Calculated properties

mercury indium selenide (HgIn2Se4) (C2) | PET-OMAD-S (machine-learned potential) | average volume per atom: 28.2 Å³/atom [lab value: HgIn2Se4 (I-4): volume 28.00 Å³/atom (diffraction)]
Au3Cu (Pm-3m), Zn substituting for Cu, 1 in 8 | PBEsol | substitutional energy: -0.45 eV
Sc4Fe3CoRh4 (P2/m) | PBE | E_f: -0.54 eV/atom
CsBC7 (Amm2) | PBEsol | cell length a: 5.937 Å | b lattice parameter: 5.057 Å | unit cell dimension c: 8.751 Å | calculated density: 2.879 g/cm3 | mean NN distance: 1.640 Å | mean Cs–neighbor distance (12 nearest neighbors): 3.321 Å
TaVO5 (P21/m), (010) surface, 3.7 Å film | PBEsol | valence band maximum below the vacuum level: 6.88 eV
Ta2WMoS8 (Cm) | PBE+D3(BJ) | calculated density: 6.966 g/cm3 | mean NN distance: 2.420 Å | cell length a: 12.38 Å | b lattice parameter: 6.468 Å | unit cell dimension c: 5.611 Å | β (conventional cell): 107.7 deg
2H-tungsten disulfide (P6_3/mmc), 2D sheet, thickness of 2 layers | HSE06@PBE | computed band gap: 1.97 eV [lab value: WS2 (2H monolayer, P63/mmc): optical gap 2.02 eV (monolayer, film, 80 K, photoluminescence)]
Cd4S3Se (P3m1), neutral Cd vacancy (V_Cd) (site 1 of 4), simulation box of 32 atoms | PBEsol | computed max. energy gap near E_F: 0.891 eV | computed occupied-unoccupied gap: 0.000 eV
NbTi3Si4 (Pmmm), neutral Nb vacancy (V_Nb), 32-atom simulation cell, with respect to the elemental phases | PET-OMAD-S (machine-learned potential) | formation energy E_f: 1.43 eV
ZrTiNbN3 (Imm2) | PBEsol | average volume per atom: 10.6 Å³/atom
H3AlS3 (P2_12_12_1), neutral S vacancy (V_S) (site 1 of 3), 28-atom simulation cell, with respect to the elemental phases | rSCAN (remark: doubtful: it includes the strain energy of another functional's geometry) | formation energy E_f: 1.65 eV
HfPtSeSTe2, 2D sheet | PET-OMAD-S (machine-learned potential) | enthalpy of mixing from the two-dimensional end members HfPtS2Te2 and HfPtSe2Te2 of the same structure type: -23.68 meV/atom
potassium hydride (KH) (Fm-3m), (110) facet, 15.9 Å thick film | LAK | E_vac − E_CBM: 0.60 eV
NbVO5 (P1), substitutional Hf impurity at the Nb site (Hf_Nb), 1 in every 4 substituted | PBE+U | total spin moment m_s of the cell: 0.998 Bohr magnetons | largest on-site spin moment: 0.250 Bohr magnetons
In12P6As3Bi2Sb (P1) | PET-OMat-S (machine-learned potential) | average volume per atom: 30.1 Å³/atom
RuNiCu3 (I4mm), (110) surface, 7.1 Å film | PBEsol | mean NN distance: 2.442 Å | slab thickness between the outermost nuclei: 5.339 Å | minimum interatomic distance: 2.410 Å
Au2Ag5PdIn2 (Pm) | LAK (remark: doubtful: it includes the strain energy of another functional's geometry) | mixing energy relative to AuAg3In and AuPd3In in the R3m structure: -22.03 meV/atom
Hf2GeSiO8 (C2/m) | PBE | orientationally averaged effective hole mass (harmonic average): 1.787 m_0
TaPbS2 (P63/mmc) | PBE | average volume per atom: 22.3 Å³/atom
zinc blende SnGe, (110) facet, 6.5 Å film with H-terminated surfaces | HSE06 | valence band maximum below the vacuum level: 4.97 eV
HfNi3 (R-3m), (0001) surface, 12.7 Å film | r²SCAN | γ_surf: 2.38 J m⁻²
ScVB2 (P2_1/m) | PBEsol | DOS within ~0.2 eV of E_F: 0.622 states/eV per atom
ScGaS3 (P3m1), 2D sheet, 1-layer-thick film | PET-OMat-S+D3(BJ) (machine-learned potential) | cleavage energy E_cl: 0.48 J m⁻²
h-TiAl2, neutral Al vacancy (V_Al) (site 3 of 3), simulation box of 36 atoms | PBEsol | average outward displacement of the defect's nearest neighbors: -0.011 Å | max. displacement of host atoms: 0.063 Å